DFT results

BaH6Li2Sr (P4/mmm); PET-MAD-S 1.6 (machine-learned potential) (remark: without LO-TO splitting); highest zone-center phonon frequency: 1174 cm-1
cubic perovskite O3PbSn (Pm-3m); LDA (remark: without LO-TO splitting); highest zone-center phonon frequency: 710 cm-1
delta-AlHO2 (Pmn21), at 2.5 GPa; GGA-PBE (remark: without LO-TO splitting); highest zone-center phonon frequency: 2397 cm-1; vs observed: AlHO2 (boehmite, orthorhombic, Cmc21) at ambient pressure: highest zone-centre phonon 3290 cm⁻¹ (powder, 300 K, FTIR)
Ge2Sc2Se2Te3 (Cm); MACE-MPA-0 (machine-learned potential) (remark: without LO-TO splitting); highest zone-center phonon frequency: 209 cm-1
GeS2 (Ibam), in the unit cell of SiS2; r²SCAN+D3(BJ) (remark: without LO-TO splitting); highest zone-center phonon frequency: 474 cm-1
hcp Fe (P63/mmc), ε_biax = +1% in the (0001) plane; MEAM (force field) (remark: without LO-TO splitting); highest zone-center phonon frequency: 258 cm-1
ordered Sc0.5In0.5N (R-3m); r²SCAN+rVV10 (remark: without LO-TO splitting); highest zone-center phonon frequency: 603 cm-1
RbLaS2 (R-3m), -2% biaxial strain in the (0001) plane; GGA-PBE (remark: without LO-TO splitting); highest zone-center phonon frequency: 243 cm-1